[DFT (PBEsol)] trigonal Sn2CuAu in P-3m1, No. 164: lattice constant a = 4.232 Å, lattice constant c = 5.233 Å, density = 10.19 g/cm³, mean distance to the nearest neighbour = 2.668 Å, shortest distance from Sn to its first shell of neighbours = 2.720 Å, longest distance from Sn to its first shell of neighbours = 2.826 Å; vs measured: a = 4.26, c = 5.269 Å (single crystal, X-ray diffraction)
[DFT (PBEsol)] trigonal ordered Sn0.2Si0.8C in P3m1, No. 156, +0.75% equibiaxial strain in (0001): energy relative to the unstrained cell = 1.917 meV/atom, mean in-plane stress, positive in tension = 3.652 GPa
[DFT (PBEsol)] MgCdSn2O4 in Pm: hole mass (harmonic mean over directions) = 1.669 m_e
[DFT-LDA] orthorhombic ordered CsInBr1.5Cl1.5 in Fmm2, No. 42: volume = 33 Å³/atom
[r2SCAN+D3(BJ)] trigonal ordered In0.5Ga0.5S0.375Se0.625 in P3m1, No. 156, strained +6.75% in shear between [1-100] and [0001] (remark: doubtful: the cell's symmetry or starting geometry may have kept it from a lower structure): mean electron effective mass = 0.16 m_e
[PET-OMat-S (machine-learned potential)] cubic ordered Hf0.5Zr0.5C in Fd-3m, No. 227: energy relative to the R-3m order = -0.030 meV/atom
[DFT (PBEsol)] trigonal ordered In0.5Ga0.5As in P3m1, No. 156 (remark: without LO-TO splitting): highest zone-center phonon frequency = 245 cm-1
[GFN1-xTB (tight binding)] fluorite-type cobalt disilicide in Fm-3m, No. 225, pressurized to 6 GPa (remark: without LO-TO splitting): highest zone-center phonon frequency = 366 cm-1
[SevenNet-0 (machine-learned potential)] tetragonal BiNa in P4/mmm, No. 123: shear modulus (Hill average) = 7.73 GPa, Young's modulus (Hill average) = 20.83 GPa, elastic constant C11 = 54.64 GPa, elastic constant C12 = 13.92 GPa, elastic constant C13 = 9.66 GPa, elastic constant C33 = 34.49 GPa
[DFT (PBE)] triclinic ordered Hf0.25Zr0.75Se2 in P1, No. 1: hole mass (harmonic mean over directions) = 0.339 m_e
[DFT (PBE)] orthorhombic GaTlPAs in Pmm2, No. 25 (remark: doubtful): shear modulus (Hill average) = 30.43 GPa, Young's modulus (Hill average) = 77.00 GPa, Poisson's ratio (Hill average) = 0.265, longitudinal speed of sound in a polycrystal = 3.966 km/s, transverse speed of sound in a polycrystal = 2.243 km/s, elastic Debye temperature = 250.4 K
[r2SCAN meta-GGA] orthorhombic NbLa3O7 in Cmcm, No. 63: longest distance from Nb to its first shell of neighbours = 2.006 Å
[DFT (PBE)] CuPt-ordered Ga2AsSb in R3m: volume = 27 Å³/atom
[LDA+U] tetragonal zinc(II) oxide in P4/mmm, No. 123, -2% equibiaxial strain in (001): volume = 13 Å³/atom; vs measured: unstrained ZnO (P63mc): volume = 11.80 Å³/atom (diffraction)
[PBE+U] orthorhombic Cr2GeO5 in Cmc2_1, No. 36: formation energy = -2.1 eV/atom
[r2SCAN+rVV10] trigonal TiSi2C3 in P3m1, No. 156: density = 3.651 g/cm³, mean distance to the nearest neighbour = 1.827 Å, lattice constant a = 2.856 Å, lattice constant c = 9.021 Å, mean distance from the Ti site to its first shell of neighbours = 2.118 Å
[DFT (PBEsol)] orthorhombic PTaO4 in Cmmm, No. 65, uniaxial [010] strain of +1%: volume = 10 Å³/atom
[PET-OMat-S (machine-learned potential)] Sr2TiRuO6 in P4/mmm, +2.4% biaxial strain in the (001) plane, other dimensions held: energy relative to the unstrained cell = 15.94 meV/atom, mean in-plane stress, positive in tension = 8.148 GPa
[vdW-DF-cx] orthorhombic RuVO4 in Cmmm, No. 65, uniaxial [001] strain of +2.4%, laterally clamped: density of states at the Fermi level = 0.695 states/eV per atom, energy relative to the unstrained cell = 6.741 meV/atom, uniaxial stress, positive in tension = 8.184 GPa
[DFT (PBE)] rhombohedral CuCdGe2O6 in R3, No. 146: net magnetic moment = 0.1 μB/atom
[HSE06@PBE] BaI2 in P-62m: computed band gap = 3.8 eV
[DFT (PBEsol)] monoclinic ordered Sn0.25Si0.75O2 in C2/m, No. 12: mean distance from the Sn site to its 6 nearest neighbours = 2.017 Å
[DFT (PBEsol)] monoclinic ordered Zr0.5Ti0.5Si2 in C2/m, No. 12, +0.5% equibiaxial strain in (010): volume = 15 Å³/atom
[GLLB-SC] orthorhombic Ga2BP3 in Imm2, No. 44, pressurized to 5 GPa: hole mass (harmonic mean over directions) = 0.265 m_e